[r2SCAN meta-GGA] Hf2Ti2VN5 (Imm2): net magnetic moment μ = 0.17 Bohr magnetons per atom
[r2SCAN meta-GGA] α-Sr2CrO4 (I4/mmm): net magnetic moment μ = 0.29 Bohr magnetons per atom
[DFT-LDA] HfZrVSe6 (P3m1, No. 156), sheet, 1 layer: net magnetic moment μ = 0.19 Bohr magnetons per atom
[LAK] Co2NiCu (C2/m, No. 12): net magnetic moment μ = 1.09 Bohr magnetons per atom
[GGA-PBE] FeNi6 (C2/m, No. 12), (100)-oriented surface, 12.4 Å film: net magnetic moment μ = 0.94 Bohr magnetons per atom
[GGA-PBE] CoAgCu2 (P4/mmm), (110) surface, 3.8 Å film: net magnetic moment μ = 0.44 Bohr magnetons per atom
[GGA-PBEsol] MnAs (manganese arsenide) (Pnma, No. 62): net magnetic moment μ = 0.80 Bohr magnetons per atom; vs expt.: MnAs (NiAs type, P63/mmc): saturation moment per atom 1.7 μB
[DFT-LDA] CrB, (001) film, about 7 Å thick, with Fe for the outermost Cr: net magnetic moment μ = 0.34 Bohr magnetons per atom
[r2SCAN meta-GGA] CoFe (Cmme, No. 67), (110)-oriented surface, 9.1 Å film: net magnetic moment μ = 2.29 Bohr magnetons per atom
[GGA-PBEsol] TiTaRuCo (P4mm, No. 99), (110)-oriented surface, 8.6 Å film: net magnetic moment μ = 0.14 Bohr magnetons per atom
[optB86b-vdW] IrRhPt2O8 (Immm, No. 71): net magnetic moment μ = 0.02 Bohr magnetons per atom
[BLYP] Mn2CoNi (P4/mmm, No. 123), (110)-oriented surface, 6.1 Å film: net magnetic moment μ = 2.03 Bohr magnetons per atom
[GGA-PBEsol] CeAgSb2 (P4/nmm, No. 129): net magnetic moment μ = 0.13 Bohr magnetons per atom; vs expt.: saturation moment per atom 0.1 μB (tetragonal ZrCuSi2 type, single crystal, 2 K, SQUID magnetometry)
[GGA-PBE] Mn3Sn (P63/mmc, No. 194): net magnetic moment μ = 1.27 Bohr magnetons per atom
[GGA-PBEsol] RuCoNi (P3m1, No. 156), (11-20)-oriented surface, 5.2 Å film: net magnetic moment μ = 0.78 Bohr magnetons per atom
[GGA-PBE] Ni2HfTiO6 (R3): net magnetic moment μ = 0.40 Bohr magnetons per atom
[GGA-PBE] face-centered cubic nickel: net magnetic moment μ = 0.66 Bohr magnetons per atom; vs expt.: saturation moment per atom 0.606 μB (at absolute zero)
[DFT-LDA] Co3Fe (Pm-3m), (111) surface, 4.0 Å film: net magnetic moment μ = 1.88 Bohr magnetons per atom
[r2SCAN meta-GGA] Ta, (110) film, about 14 Å thick, with Ti for the outermost Ta: net magnetic moment μ = 0.55 Bohr magnetons per atom
[r2SCAN meta-GGA] VSn4S10 (C2/m, No. 12), sheet, 2 layers: net magnetic moment μ = 0.07 Bohr magnetons per atom
[GGA-PBEsol] WNbV2O8 (Pmmm, No. 47): net magnetic moment μ = 0.30 Bohr magnetons per atom
[DFT-LDA] hcp cobalt (P63/mmc, No. 194), (0001)-oriented surface, 5.9 Å film: net magnetic moment μ = 1.64 Bohr magnetons per atom
[DFT-LDA] VGe2 (P6222), (0001) surface, 10.9 Å film: net magnetic moment μ = 0.16 Bohr magnetons per atom
[r2SCAN meta-GGA] CaZnMn4Se8 (F-43m, No. 216) (remark: not the ground state): net magnetic moment μ = 1.14 Bohr magnetons per atom